First-principles data

| crystal | space group | system | theory | remark | result | experiment |
|---|---|---|---|---|---|---|
| CuLi3O3 | P42/mnm | - | DFT-PBE | - | lattice constant a 8.771 Å; lattice constant c 3.611 Å; density 3.165 g/cm³; mean distance to the nearest neighbour 1.885 Å; shortest distance from Cu to its first shell of neighbours 1.843 Å; longest distance from Cu to its first shell of neighbours 1.892 Å | a = 8.71, c = 3.58 Å (Li3AuO3 type, powder, X-ray diffraction), density = 3.17 g/cm³ (Li3AuO3 type, powder) |
| BiFe2SbO6 | Cm | +2% biaxial strain in the (100) plane | DFT-PBE | - | lattice constant a 5.407 Å; lattice constant b 5.488 Å; lattice constant c 10.14 Å; density 5.985 g/cm³; mean distance to the nearest neighbour 1.969 Å; shortest distance from Sb to its first shell of neighbours 2.055 Å | - |
| 27R-SiC | R3m | under biaxial strain of -2.4% in the (0001) plane | DFT-PBEsol | - | lattice constant a 3.006 Å; lattice constant c 68.40 Å; density 3.358 g/cm³; mean distance to the nearest neighbour 1.853 Å; shortest distance from C to its first shell of neighbours 1.852 Å; longest distance from C to its first shell of neighbours 1.887 Å | unstrained SiC (27R, R3m): a = 3.079, c = 67.996 Å (hexagonal axes), density = 3.21 g/cm³ |
| spinel Mn2ZnO4 | - | - | DFT-PBEsol | not the ground state | lattice constant a 5.694 Å; lattice constant c 9.291 Å; density 5.276 g/cm³; mean distance to the nearest neighbour 1.927 Å; shortest distance from O to its first shell of neighbours 1.919 Å; longest distance from O to its first shell of neighbours 1.971 Å | a = 5.716, c = 9.227 Å (powder, 300 K, time-of-flight neutron diffraction), density = 5.252 g/cm³ (hetaerolite, X-ray density) |